DFT results

[PET-OMat-S (machine-learned potential)] tungsten vanadium phosphide WV3P4 (Pm): formation energy = -0.73 eV/atom
[r2SCAN meta-GGA] lead cadmium tin selenide PbCdSn2Se4 (Imma): formation energy = -0.51 eV/atom
[DFT (PBEsol)] TaAsTe (Immm): formation energy = -0.38 eV/atom
[SevenNet-0 (machine-learned potential)] LiO2Cl (Cmcm) (remark: doubtful: it relaxed to a cell whose proportions differ from the given one's by over 8%): formation energy = -0.72 eV/atom
[r2SCAN+D4] antimony selenoiodide (P63mc): formation energy = -0.43 eV/atom [measured: SbSeI (Pnma): formation enthalpy = -0.2671 eV/atom (powder, 298 K, electromotive force)]
[r2SCAN+D3(BJ)] Zr3WS4Se2Te2 (P3m1): formation energy = -1.09 eV/atom
[HSE06 hybrid DFT] Ag3TlHfS4 (P-43m): formation energy = -0.73 eV/atom
[DFT-LDA] Sc2SeTe2 (R-3m): formation energy = -1.36 eV/atom
[HSE06 hybrid DFT] magnesium copper scandium sulfide Mg2CuScS4 (I-42m): formation energy = -1.43 eV/atom
[PET-MAD-S 1.6 (machine-learned potential)] tantalum niobium selenide Ta2NbSe4 (Pm): formation energy = -0.92 eV/atom
[vdW-DF2] Heusler FeCo2In (Fm-3m) (remark: doubtful: it includes the strain energy of another functional's geometry): formation energy = 0.27 eV/atom
[PET-MAD-S 1.6 (machine-learned potential)] potassium sodium bismuth phosphide K6Na6BiP3 (Cm): formation energy = -0.43 eV/atom
[r2SCAN-L] intermetallic TaTiPt10 (Pmmm) (remark: doubtful: it includes the strain energy of another functional's geometry): formation energy = -0.55 eV/atom
[r2SCAN meta-GGA] Cd4Be3S6Se (R3m): formation energy = -0.81 eV/atom
[r2SCAN meta-GGA] intermetallic TaVPt4Ni2 (C222): formation energy = -0.53 eV/atom
[HSE06 hybrid DFT] lead magnesium zinc selenide PbMgZnSe3 (P3m1): formation energy = -0.84 eV/atom
[DFT (PBEsol)] magnesium zirconate (R-3c): formation energy = -3.12 eV/atom
[r2SCAN meta-GGA] Mg4Ge3Se5Te2 (R3m): formation energy = -0.76 eV/atom
[r2SCAN meta-GGA] intermetallic Hf2RhNi3Al2 (P3m1): formation energy = -0.73 eV/atom
[PET-OMat-S (machine-learned potential)] MoSi7C8 (P3m1): formation energy = -0.13 eV/atom
[PBEsol+D3(BJ)] calcium potassium selenide CaK2Se2 (P-3m1) (remark: doubtful: it includes the strain energy of another functional's geometry): formation energy = -1.48 eV/atom
[MACE-MPA-0 (machine-learned potential)] intermetallic V8Mo (I4/mmm): formation energy = -0.03 eV/atom
[DFT-LDA] Sn2Hg2SeTe3 (C2/m) (remark: doubtful: it includes the strain energy of another functional's geometry): formation energy = -0.19 eV/atom
[PET-OMat-S (machine-learned potential)] Ca2CoPdZn (Imm2): formation energy = -0.31 eV/atom
[optPBE-vdW] titanium vanadium carbide Ti3V3C4 (P3m1): formation energy = -0.58 eV/atom
[BEEF-vdW] intermetallic HfPt8 (I4/mmm): formation energy = -0.52 eV/atom
[r2SCAN meta-GGA] Hf3Zr3Ta2N2 (Fmmm): formation energy = -0.75 eV/atom
[DFT-LDA] strontium zirconium nitride Sr2Zr2N5 (P4/mmm): formation energy = -1.10 eV/atom
[DFT (PBEsol)] FePtPdNi (P2/m): formation energy = -0.05 eV/atom
[N12] RuTeCl (P1) (remark: doubtful: it includes the strain energy of another functional's geometry): formation energy = -0.18 eV/atom
[rev-vdW-DF2] NbHf2S5Te (Cm): formation energy = -1.38 eV/atom
[SevenNet-l3i5+D3(BJ) (machine-learned potential)] Hg2SeTe (I212121): formation energy = -0.13 eV/atom